DFT results

Compound  Space group  Theory  Remark  Result  measured
inverse spinel CoGa2O4  Imma, No. 74  r2SCAN+U and PBEsol+U  -  electronic permittivity 4.67; ionic permittivity 6.42; refractive index 2.16; birefringence 0.030; reflectance below the gap 0.135; electronic polarisability 9.43 Å³ per formula unit  CoGa2O4 (spinel, Fd-3m): refractive index = 2.212 (single crystal, at 300 nm, ellipsometry)
NbN2F5  Imm2, No. 44  HSE  -  electronic permittivity 2.03; refractive index 1.42; birefringence 0.060; reflectance below the gap 0.031; electronic polarisability 7.81 Å³ per formula unit  -
n = 3 Ruddlesden–Popper Sr4Ti3O10  -  HSE  -  electronic permittivity 4.66; refractive index 2.16; birefringence 0.024; reflectance below the gap 0.134; electronic polarisability 28.1 Å³ per formula unit  electronic permittivity = 4.7 (powder, infrared reflectivity fit)
SrSe2  I4/mcm  HSE  -  electronic permittivity 5.91; refractive index 2.43; birefringence 0.416; reflectance below the gap 0.174; electronic polarisability 12.2 Å³ per formula unit  -
SrAs2O4  C2/m  r2SCAN and r2SCAN+rVV10  has imaginary modes  electronic permittivity 3.52; refractive index 1.88; birefringence 0.383; reflectance below the gap 0.093; electronic polarisability 13.0 Å³ per formula unit; highest polar longitudinal frequency 820 cm-1  -
RbBF4  Pnma, No. 62  r²SCAN  -  electronic permittivity 1.83; ionic permittivity 3.06; refractive index 1.35; birefringence 0.003; reflectance below the gap 0.023; electronic polarisability 4.70 Å³ per formula unit  refractive index = 1.333 (at 589 nm)
NaSr3BiO6  R-3c, No. 167  r²SCAN  -  electronic permittivity 3.69; ionic permittivity 9.58; refractive index 1.92; birefringence 0.037; reflectance below the gap 0.099; electronic polarisability 19.0 Å³ per formula unit  -
BaYBSe4  P21/m, No. 11  HSE  -  electronic permittivity 6.03; refractive index 2.46; birefringence 0.115; reflectance below the gap 0.177; electronic polarisability 26.1 Å³ per formula unit  -
cubic CsCdCl3  -  HSE  -  electronic permittivity 3.13; refractive index 1.77; birefringence 0.000; reflectance below the gap 0.077; electronic polarisability 14.1 Å³ per formula unit  CsCdCl3 (P63/mmc): refractive index = 1.75 (at 589 nm, along c, grain immersion in white light)
SrBiO3  R-3, No. 148  HSE  -  electronic permittivity 5.93; refractive index 2.44; birefringence 0.132; reflectance below the gap 0.175; electronic polarisability 11.6 Å³ per formula unit  -
MgZnO2  Pna21  r²SCAN  -  electronic permittivity 3.38; ionic permittivity 3.65; refractive index 1.84; birefringence 0.022; reflectance below the gap 0.087; electronic polarisability 4.99 Å³ per formula unit  -
NaLa2IrO6  P21/c  r2SCAN and HSE06  -  electronic permittivity 4.81; ionic permittivity 14.0; refractive index 2.19; birefringence 0.127; reflectance below the gap 0.140; electronic polarisability 17.9 Å³ per formula unit  -
beta-KCeF4  -  r2SCAN+U and HSE06  -  electronic permittivity 2.30; ionic permittivity 6.54; refractive index 1.52; birefringence 0.044; reflectance below the gap 0.042; electronic polarisability 6.72 Å³ per formula unit  -
monoclinic ZnAs2  -  r²SCAN  -  electronic permittivity 11.5; ionic permittivity 1.37; refractive index 3.38; birefringence 0.398; reflectance below the gap 0.296; electronic polarisability 12.9 Å³ per formula unit  -
Mg3WO6  R-3  r²SCAN  -  electronic permittivity 3.81; ionic permittivity 15.9; refractive index 1.95; birefringence 0.031; reflectance below the gap 0.104; electronic polarisability 12.6 Å³ per formula unit  -
ZnMn3O7  R-3, No. 148  HSE  -  electronic permittivity 5.68; refractive index 2.38; birefringence 0.752; reflectance below the gap 0.167; electronic polarisability 17.1 Å³ per formula unit  -